Simulation summary

RhTaO4 in I4_1md; r2SCAN meta-GGA; magnetic moment per atom: 0.0 μ_B/atom
pyrochlore Y2Ti2O7 in Fd-3m; DFT (PBEsol); formation energy per atom: -3.4 eV/atom; vs experimental value: formation enthalpy -3874 kJ/mol (298 K)
NiTe2 in Pnnm; r2SCAN meta-GGA; V/N: 23 Å^3/atom; vs experimental value: NiTe2 (P-3m1): volume 22.94 Å³/atom (diffraction)
LiBeSb in P6_3mc; HSE06 hybrid DFT; theoretical E_gap: 1.5 eV
CsVF3 in P63/mmc; r²SCAN+U; shear modulus G: 8 GPa; Young's modulus of elasticity: 21 GPa
CdS in C2/m; r²SCAN+rVV10; formation energy per atom: -0.7 eV/atom; vs experimental value: CdS (P63mc): formation enthalpy -144 kJ/mol (298 K)
Y6Mg3O2N2H2Se6 in P-1; r2SCAN meta-GGA; magnetic moment per atom: 0.0 μ_B/atom
AgTiP2S6 in C2; r²SCAN+rVV10; volumetric mass density: 3.24 g cm⁻³; energy relative to competing phases: 21 meV atom⁻¹; cohesive energy (E_coh): 3.98 eV/atom
Sr7Pt7ScGaF48 in P1; r2SCAN meta-GGA; volumetric mass density: 5.17 g cm⁻³; energy relative to competing phases: 60 meV atom⁻¹; cohesive energy (E_coh): 4.28 eV/atom
Re2BC in P-6m2; r2SCAN meta-GGA; volumetric mass density: 16.04 g cm⁻³; energy relative to competing phases: 79 meV atom⁻¹; cohesive energy (E_coh): 7.36 eV/atom; total density of states (TDOS) at EF: 0.33 per eV per atom
Li2MgSnSe4 in I-4; r²SCAN+rVV10; volumetric mass density: 3.86 g cm⁻³; energy relative to competing phases: -9 meV atom⁻¹; cohesive energy (E_coh): 3.50 eV/atom; vs experimental value: Li2MgSnSe4 (orthorhombic): density 3.867 g/cm³ (calculated from X-ray cell)
CaTi3O7 in P2_1/m; r2SCAN meta-GGA; EST (hole): 0.67 eV; self-trapped hole (STH) level above Ev: 1.94 eV
Bi2MgO4(0001) surface in R-3m; r²SCAN+rVV10; ionization potential (semilocal DFT): 6.77 eV; semilocal EA: 5.28 eV
Li2CO3·H2O in C2/c; HSE06+D3; formation energy per atom: -1.7 eV/atom
Y2MoO6 in P2/c; r2SCAN meta-GGA; magnetic moment per atom: 0.0 μ_B/atom
PdRuTe4 in P21/c, (001) surface; r²SCAN+rVV10; surface energy γ: 0.7 J m-2
CsUV3O11 in P-1; r2SCAN meta-GGA; formation energy per atom: -2.7 eV/atom
VGeSi in P3_212; r2SCAN meta-GGA; shear modulus G: 138 GPa; Young's modulus of elasticity: 324 GPa
W4Co4B3C in Pm, dilute Cu solute; r2SCAN meta-GGA; solution energy of Cu: 1.05 eV; Cu solution enthalpy at saturation: 1.05 eV; Cu impurity relaxation volume Ω_rel: 8.4 Å^3; excess of the dissolution enthalpy at saturation over its element-referenced value: 0.00 eV
Ba17Hf18N36(100) surface in P4mm; r2SCAN meta-GGA; surface energy γ: 1.1 J m-2
InAlO3 in C2/m, (100) surface; the study of adsorption in HSE06 (starting from r²SCAN's structures); HSE06 adsorption energy of F: 2.59 eV
Pt5Hg2Al in P4/mmm; r2SCAN meta-GGA; magnetic moment per atom: 0.0 μ_B/atom
Ti18Mo6N23 in Pmmm; r2SCAN meta-GGA; formation energy per atom: -1.6 eV/atom
K7Pb4CuI16 in Pm; HSEsol; magnetic moment per atom: 0.0 μ_B/atom
Rb3Ho2I9 in P63/m; r²SCAN+rVV10; formation energy per atom: -1.6 eV/atom
Na2Pb(OH)6 in R-3; r²SCAN+rVV10; formation energy per atom: -1.3 eV/atom
CsInS2 in C2/c; HSE06 hybrid DFT; theoretical E_gap: 3.4 eV
CaMg2Zn12GeF32(011) surface in C2; r²SCAN+rVV10; surface energy γ: 0.7 J m-2
Ba3Al4Sb2Si4O22 in P-3; r2SCAN meta-GGA; magnetic moment per atom: 0.0 μ_B/atom
K2PdAs2S5 in Cmcm; r2SCAN meta-GGA; magnetic moment per atom: 0.0 μ_B/atom
KGd2H2S2 in I4/mmm; r2SCAN meta-GGA; volumetric mass density: 5.35 g cm⁻³; energy relative to competing phases: 98 meV atom⁻¹; cohesive energy (E_coh): 4.23 eV/atom; total density of states (TDOS) at EF: 0.29 per eV per atom
Ca3Zr5O13 in P-1, (10-1) surface; r2SCAN meta-GGA; surface energy γ: 1.2 J m-2